Within r²SCAN+D3(BJ), ordered CdS0.25Se0.25Te0.5 (P3m1) (+1.5% biaxial (0001) strain at constant perpendicular cell length) is found to have a calculated energy band gap of 0.60 eV. In the lab, unstrained Ga (Cmce) shows a volume of 19.59 Å³/atom (diffraction). elemental gallium-I (-2.4% (001) biaxial strain) was studied in SevenNet-0 (machine-learned potential) (remark: doubtful: it relaxed to a cell whose proportions differ from the given one's by over 8%), where its cell volume per atom equals 20.1 Å³/atom. Within WC, trigonal TaNbCo$_{4}$ (P-3m1) is found to have a DOS within ~0.4 eV of E$_{F}$ of 1.460 states/eV per atom, a spin polarisation in the vicinity of the Fermi level of -9.46 % and a maximum local spin moment of 0.806 μB. When unstrained Ba5In4S7Te4 (Imm2) is measured, the band gap is 2.13 eV (optical absorption edge). Ba5In4S7Te4 (Imm2) (+2% biaxial strain in the (001) plane) was studied in revPBE+D3(BJ), where its calculated minimum vertical band gap equals 1.107 eV. As measured, SrHfO3 (orthorhombic perovskite, Pnma) has a shear modulus of 87.9 GPa (ceramic, 298 K, 91% dense, ultrasonic pulse-echo) and a Young's modulus of 220 GPa (ceramic, 298 K, 91% dense, ultrasonic pulse-echo). cubic strontium hafnium oxide (Pm-3m) was studied in LDA, where its Hill shear modulus equals 114.9 GPa, its Young's modulus E in the Hill approximation equals 286.9 GPa, its C$_{11}$ equals 408.3 GPa, its C$_{12}$ equals 80.72 GPa and its C$_{44}$ equals 90.35 GPa. As measured, MnS (α, Fm-3m) has an ordered moment of 5 μB (for Mn, 4.2 K). rhombohedral MnS (manganous sulfide) (R-3m) was studied in PBEsol, where its max. Γ phonon freq. (computed cell) equals 294.1 cm-1 and its maximum local spin moment equals 4.040 μB. Within PBE+D3, trigonal SnNCl (P3m1) (under uniaxial strain of -3% in the [1-100] direction) is found to have a strain energy per atom of 7.004 meV atom⁻¹ and a longitudinal stress in uniaxial tension (+) or compression (−) of -3.878 GPa. CsLuScCAs (P4mm) was studied in PBEsol, where its cell volume per atom equals 30.2 Å³/atom. Within rVV10, rhombohedral AlCu (R-3m) is found to have a DOS within ~0.2 eV of E$_{F}$ of 0.312 states/eV per atom and a mean carrier speed at the Fermi energy of 9.791 10⁵ m/s. In experiments on HfO2 (monoclinic, P21/c), the refractive index is 1.88 (film, at 630 nm, sputtered 120 min, 410 nm thick, spectrophotometry). In experiments on HfO2 (phase not stated) at ambient pressure, the electronic permittivity is 4 (refractive index squared). monoclinic hafnium(IV) oxide (at p = 3 GPa) was studied in PBEsol, where its lowest optical-branch frequency at the BZ center (negative for an imaginary mode) equals 133.2 cm-1, its average electronic part of the relative permittivity equals 4.915 and its orientationally averaged refractive index in the long-wavelength limit equals 2.217. When unstrained Li2CoCl4 (low temperature orthorhombic, Cmmm) is measured, the ordered moment is 2.19 μB (for Co, 3.5 K, neutron powder diffraction). orthorhombic Li$_{2}$CoCl$_{4}$ (Cmmm) (-3% (001) biaxial strain) was studied in PBE, where its maximum local spin moment equals 2.510 μB, its strain energy per atom equals 6.451 meV atom⁻¹ and its average in-plane stress (tensile positive) equals -1.736 GPa. Within PBE, LuNi2In4 (Pnma) is found to have a maximum local spin moment of 0.000 μB. Within r2SCAN, Ta3WMo4N4 (P4mm) (remark: doubtful: it includes the strain energy of another functional's geometry) is found to have a ΔE$_{f}$ of -0.71 eV per atom. Hg2ZnS3 (I-4m2) was studied in Stillinger-Weber (force field), where its lowest optical-branch frequency at the BZ center (negative for an imaginary mode) equals 57.13 cm-1. Within PBEsol, hexagonal CdNi$_{2}$Si (P6$_{3}$/mmc) is found to have a ΔE$_{f}$ of -0.30 eV per atom. Within PBEsol, rhombohedral Mg$_{3}$ZnSn$_{2}$O$_{8}$ (R-3m) (under uniaxial strain of -0.8% in the [0001] direction) is found to have a cell volume per atom of 11.3 Å³/atom. monoclinic FeIrPtNi (P2/m) was studied in PBEsol (remark: not the ground state), where its ⟨d$_{NN}$⟩ (Ir site, 12-fold coordination) equals 2.641 Å. rhombohedral Ru$_{3}$Zr$_{2}$N$_{5}$ (R-3m) was studied in PET-OMat-S (machine-learned potential), where its C$_{44}$ equals 161.9 GPa, its polycrystalline Poisson's ratio ν (Hill average) equals 0.279, its polycrystalline longitudinal sound velocity equals 7.429 km/s, its shear sound speed (polycrystalline) equals 4.116 km/s and its Debye temperature from elastic wave velocities equals 622.9 K. Within PBEsol, tetragonal LaAlO$_{3}$ (lanthanum aluminium oxide) (I4/mcm) (remark: without LO-TO splitting) is found to have a highest-frequency Γ mode without LO–TO splitting of 756 cm-1. In experiments on unstrained GaAs (F-43m), the highest zone-centre phonon is 267.5 cm⁻¹ (zone-centre TO phonon). GaAs (gallium monoarsenide) (under uniaxial strain of -1% in the [111] direction) was studied in bond-order (force field) (remark: without LO-TO splitting), where its highest-frequency Γ mode without LO–TO splitting equals 307 cm-1. Within PET-MAD-S 1.6 (machine-learned potential), tetragonal Cs$_{2}$LiGaI$_{6}$ (P4/mmm) is found to have a cell volume per atom of 39.9 Å³/atom. Within MACE-MPA-0+D3(BJ) (machine-learned potential), trigonal ZrTiS$_{4}$ (P-3m1) (+2.4% (0001) biaxial strain) is found to have a strain energy per atom of 11.85 meV atom⁻¹ and an average in-plane stress (tensile positive) of 3.676 GPa. YSc2N3 (P-3m1) was studied in PET-OMAD-S (machine-learned potential), where its cell volume per atom equals 12.2 Å³/atom. Within GW (G0W0@PBE), tetragonal lead(II) titanate (P4mm) (+1.6% (110) biaxial strain) is found to have a calculated minimum vertical band gap of 4.018 eV. Within PBEsol, KInH2S2 (Pm) is found to have a mass density of 3.024 g cm⁻³, a mean nearest-neighbour distance of 1.882 Å, an a-axis lattice constant of 3.744 Å, a cell parameter along the b axis of 5.315 Å, a unit cell dimension c of 6.351 Å and a conventional-cell β of 107.1 degrees. Within PBE, rhombohedral Zn$_{4}$Sn$_{2}$SiGeO$_{12}$ (R3) is found to have a m$_{h}$* (harmonic average over directions) of 2.638 m_e. Within GFN1-xTB (tight binding), hexagonal NbWSe$_{4}$ (P-6m2) (remark: doubtful: it relaxed to a cell whose proportions differ from the given one's by over 8%) is found to have a cell volume per atom of 18.3 Å³/atom. Na5Sr2Bi3 (I4/mmm) was studied in r2SCAN, where its mass density equals 4.358 g cm⁻³, its mean nearest-neighbour distance equals 3.343 Å, its a-axis lattice constant equals 5.506 Å, its unit cell dimension c equals 23.05 Å and its mean radius of the first coordination shell around the sodium site equals 3.581 Å. Within PBE, a sheet of Pt$_{4}$SeS$_{7}$ (biaxial strain ε$_{∥}$ = +2%) is found to have a m$_{h}$* (harmonic average over directions) of 1.082 m_e, a strain energy per atom of 8.940 meV atom⁻¹ and an average in-plane stress σ$_{2D}$ (+ tensile, − compressive) of 1.998 N/m. Within HSE06@PBE, monoclinic SnGe$_{3}$TeSe$_{3}$ (Pm) (+2.4% (001) biaxial strain) is found to have a calculated minimum vertical band gap of 1.226 eV. Experiment gives unstrained NaFeO2 (Pna21) a volume of 13.60 Å³/atom (diffraction). Within PBEsol, NaFeO2 (C2/m) (-1% biaxial strain in the (001) plane) is found to have a cell volume per atom of 10.2 Å³/atom. Within PBEsol, Fe13Co3 (P4/mmm) is found to have a cell volume per atom of 11.0 Å³/atom.